| Compound | Symmetry | System | experiment | Method | Remark | Theoretical VBM–CBM gap [eV] |
|---|---|---|---|---|---|---|
| chalcopyrite silver indium ditelluride | - | using the r2SCAN-rVV10 relaxed structure | band gap = 1.0 eV (approximate) | CAM-B3LYP | - | 3.22 |
| Cs2NaBiCl6 | Fm-3m | on the r2SCAN+rVV10 structure | optical gap = 3.42 eV (UV-vis absorption) | G0W0@PBE | - | 5.88 |
| orthorhombic caesium thiocyanate | Pnma | - | - | PBEsol | - | 4.20 |
| chalcopyrite zinc silicon diarsenide | I-42d | - | band gap = 1.7 eV (chalcopyrite, 300 K, direct) | r2SCANh | - | 1.87 |
| K3SmGa3B12S12I | P6322 | - | optical gap = 2.35 eV (diffuse reflectance) | r2SCAN+rVV10 | 4f levels left out | 2.76 |
| MnGeAs2 | I-42d | on the r2SCAN structure | - | PBE0 | - | 2.31 |
| tetragonal aurous iodide | P4_2/ncm | - | - | r2SCANh | - | 2.75 |
| orthorhombic CsErZnSe3 | Cmcm | using the r2SCAN-rVV10 relaxed structure | optical gap = 2.56 eV (for the face normal to the 10.9 Å axis, at an unstated temperature, by optical absorption, on a single crystal) | HSE06 | 4f levels left out | 3.03 |
| orthorhombic calcium metaniobate | Pbcn | - | - | PBE+D3 | - | 3.80 |
| CoP2 | P21/c | on the r2SCAN structure | band gap = 0.34 eV (powder, temperature dependence of resistivity) | HISS | - | 0.79 |
| trigonal cobaltous bromide | P-3m1 | - | CoBr2 (P-3m1): band gap = 3.0 eV (film, 1 layer, scanning tunnelling spectroscopy) | B3LYP | it relaxed far from the starting structure | 3.55 |
| beta-cadmium tellurite | - | structure from r2SCAN relaxation | CdTeO3 (phase not stated): band gap = 3.9 eV (direct) | HLE17 | - | 3.43 |